DFT results

crystal	symmetry	system	lab value	theory	remark	calculated band gap [eV]
RbIBr2	No. 194	-	-	HISS	-	3.6
Sc3AuZn3Si2	No. 189	-	-	PBEsol	-	0.0
InAuI2	No. 12	-1% strain applied along the [100] axis	-	TPSS	-	0.5
chalcopyrite ZnSiAs2	-	-	band gap 1.74 eV (chalcopyrite, 298 K, pseudodirect)	SCAN	-	1.4
zinc-blende CdSe	F-43m	+2% uniaxial strain along [110], other dimensions held	unstrained CdSe (sphalerite, F-43m): band gap 1.7 eV (300 K, direct)	r2SCAN+D3(BJ)	-	0.9
InAlPSb	No. 17	in the InAlAsSb lattice	-	HSE06	-	0.8
KLaS2	No. 166	-	KLaS2 (R-3m): band gap 3.82 eV (doped, band edge in photoluminescence excitation)	SOGGA	-	2.5
Ag5Pb	No. 155	-	-	PBEsol	-	0.0
BeCu2GeSe4	No. 121	-	-	HISS	-	1.3
YSi2TaO8	No. 119	-	-	HSE06	-	5.0
GaAlN2	P-4m2	+1.6% biaxial strain in the (001) plane, other dimensions held	-	GW (G₀W₀@r2SCAN)	doubtful: the differences between the cells may be largely numerical noise or rounding	4.1
Ga2Al4P3As3	P3m1	-	-	r2SCAN+rVV10	-	1.5